DFT results

Crystal, Symmetry, Case, Method, Volume [Å³/atom], lab value
CoTi₅Si₂, "P-4m2, no. 115", -, DFT (PBEsol), 14.0, -
BaTeCl₆, "C2, no. 5", -, PET-MAD-S 1.6 (machine-learned potential), 30.2, -
Cr₃B₄, "Immm, no. 71", uniaxially strained by -2.4% along [001], PET-MAD-S 1.6 (machine-learned potential), 7.7, unstrained Cr3B4 (Immm): volume = 8.20 Å³/atom (diffraction)
In₂CuPd₃, "P3m1, no. 156", -, SevenNet-0 (machine-learned potential), 17.2, -
PdCrP, "P-62m, no. 189", parallel magnetic moments, OFR2, 13.9, -
lutetium(III) telluride, "R-3m, no. 166", -, r²SCAN+D3(BJ), 34.9, -
ZrS2I2, P-1, +1.5% biaxial strain in the (001) plane, rev-vdW-DF2, 31.0, -
bismuth oxytelluride, "I4/mmm, no. 139", +0.8% isotropic strain within the (100) plane, PET-OMAD-S (machine-learned potential), 20.0, -
Al₄NiRh₂, "R-3m, no. 166", -1.5% isotropic strain within the (0001) plane, SevenNet-l3i5 (machine-learned potential), 14.3, -
ordered In₀.₁₂₅Ga₀.₃₇₅Al₀.₅N, "P3m1, no. 156", -, DFT (r2SCAN), 11.4, -
AuAg₃Sb₄Te₄, "P-1, no. 2", "ordered, space group P-1, 33% unlike pairs", PET-OMat-S (machine-learned potential), 29.3, -
BiAgBaS₃, "P2₁/m, no. 11", -, MACE-MPA-0 (machine-learned potential), 27.2, -